Computed values

siderite (FeCO3) ((11-20)-plane biaxial strain: +2%) was studied in DFT-PBEsol, where its volume equals 9.6 Å³/atom. When unstrained FeCO3 (R-3c) is measured, the volume is 9.75 Å³/atom (diffraction). Sn2HfRuO6 (space group No. 123) was studied in RPBE, where its net magnetic moment equals 0.17 μB/atom. NaAgSe (space group No. 129) ((001)-plane biaxial strain: +0.75%) was studied in DFT (LDA), where its lowest optical phonon at the zone centre (negative if imaginary) equals 57.37 cm⁻¹. Within DFT-PBE, GeSi2N4 (space group I-42d) is found to have a lowest optical phonon at the zone centre (negative if imaginary) of 200.8 cm⁻¹, a mean electronic relative permittivity of 5.081, a long-wavelength refractive index (mean over directions) of 2.254 and a birefringence (extraordinary less ordinary index) of 0.000. B2 ScAg (space group No. 221) was studied in vdW-DF-C09, where its density of states within about 0.2 eV of the Fermi level equals 0.807 states/eV per atom and its mean Fermi velocity equals 4.536 10⁵ m/s. PbHfO3 (space group No. 99) was studied in SevenNet-0 (machine-learned potential), where its energy relative to the Pm-3m structure equals -25.89 meV/atom. Within DFT (LDA), Zr2MnCoSe2 (space group R3m) (-1% biaxial strain in the (0001) plane) is found to have a calculated band gap of 0.00 eV. AgTlSe2 (space group No. 156) was studied in DFT-PBE, where its density of states within about 0.2 eV of the Fermi level equals 0.306 states/eV per atom, its mean Fermi velocity equals 2.490 10⁵ m/s, its shear modulus (Hill average) equals 9.39 GPa, its Young's modulus (Hill average) equals 26.05 GPa, its elastic constant C11 equals 55.32 GPa and its elastic constant C12 equals 38.93 GPa. MoRu (space group No. 187) ((0001)-plane biaxial strain: +1.6%) was studied in DFT-PBEsol, where its volume equals 14.6 Å³/atom. Within DFT (r2SCAN), HfTe (space group P-6m2) is found to have a density of states within about 0.2 eV of the Fermi level of 0.130 states/eV per atom. Co3NiCu4 (space group No. 5) was studied in MACE-MPA-0 (machine-learned potential), where its formation energy equals 0.12 eV/atom. Within DFT-PBEsol, InAlO3 (space group No. 148) is found to have a lowest optical phonon at the zone centre (negative if imaginary) of 143.2 cm⁻¹, a mean electronic relative permittivity of 4.131, a long-wavelength refractive index (mean over directions) of 2.032 and a birefringence (extraordinary less ordinary index) of 0.020. Within DFT-PBEsol, SnGe2Se3 (space group No. 164) ((0001)-plane biaxial strain: +3%) is found to have an energy relative to the unstrained cell of 12.35 meV/atom and a mean in-plane stress, positive in tension of 2.777 GPa. Within DFT-PBE, InBN2 (space group No. 156) is found to have a hole mass (harmonic mean over directions) of 0.388 m_e. Y2SeTe2 (space group No. 187) was studied in HSEsol, where its calculated band gap equals 1.29 eV. Within DFT-PBE, Ta2O5 (space group No. 25) (strained +2.25% in shear between [001] and [100]) is found to have a mean electron effective mass of 0.58 m_e. Cr3Fe2PdO8 (space group No. 12) was studied in DFT (r2SCAN), where its net magnetic moment equals 1.14 μB/atom. Within DFT-PBE, FePtAs (space group No. 189) is found to have a density of states within about 0.2 eV of the Fermi level of 1.049 states/eV per atom, a spin polarisation near the Fermi level of -63.90 % and a largest spin moment on one atom of 2.674 μB. InGaNAs (space group No. 160) (strained +1.5% in shear between [0001] and [1-100]) was studied in DFT-PBE, where its mean distance to the nearest neighbour equals 2.157 Å, its shortest distance from N to its first shell of neighbours equals 1.963 Å and its longest distance from N to its first shell of neighbours equals 1.963 Å. Sc6InN7 (space group No. 166) (under an applied pressure of 4 GPa) was studied in DFT-PBEsol, where its change in volume equals -1.823 %. α-SnO (space group No. 129) ((001)-plane biaxial strain: -0.75%) was studied in PBE+D3 (remark: without LO-TO splitting), where its highest zone-center phonon frequency equals 489 cm-1. Within DFT-PBE, ZrMnAuIn (space group P4mm) (+1% biaxial strain in the (110) plane) is found to have a volume of 19.5 Å³/atom. Within DFT-PBE, SrPbTiSnO6 (space group No. 160) (uniaxial strain ∥ [0001]: +0.75%) is found to have a mean transverse strain of -0.175 %. NiCl2 (space group No. 164) was studied in DFT (r2SCAN) (remark: doubtful: it includes the strain energy of another functional's geometry), where its formation energy equals -1.05 eV/atom. Measurements on NiCl2 (R-3m) find a formation enthalpy of -75.5 kcal/mol, or -1.09 eV/atom (298 K). Within DFT (LDA), Ba3W2O9 (space group No. 167) (strained +0.75% in shear between [1-100] and [0001]) (remark: doubtful) is found to have a mean electron effective mass of 2.52 m_e. TlHg3 (space group No. 221) was studied in DFT-PBEsol (remark: doubtful), where its mean Fermi velocity equals 13.05 10⁵ m/s. Fe2BiSb2O7 (space group No. 4) was studied in DFT (r2SCAN), where its largest spin moment on one atom equals 4.030 μB. GaAlAs2 (space group Cm) (-1.6% biaxial strain in the (100) plane) was studied in HSE06@PBE, where its calculated smallest direct gap equals 1.719 eV. Ta3Co2NiSi3 (space group No. 156) was studied in PET-OMat-S (machine-learned potential), where its shear modulus (Hill average) equals 63.31 GPa, its Young's modulus (Hill average) equals 169.5 GPa, its elastic constant C11 equals 265.3 GPa, its elastic constant C12 equals 109.3 GPa, its elastic constant C13 equals 139.1 GPa and its elastic constant C33 equals 270.7 GPa. Within CHGNet 0.3.0 (machine-learned potential), an ultrathin sheet of ordered Hf0.5Zr0.5SeTe0.75S0.25 (+2% uniaxial strain along the shortest lattice vector) is found to have an energy relative to the unstrained cell of 0.862 meV/atom and a uniaxial stress, positive in tension of 0.338 N/m. WMo2N3 (space group No. 194) was studied in DFT (r2SCAN), where its calculated band gap equals 0.00 eV. ordered Mg0.75Zn0.25Se (space group No. 123) was studied in optB88-vdW, where its volume equals 20.6 Å³/atom.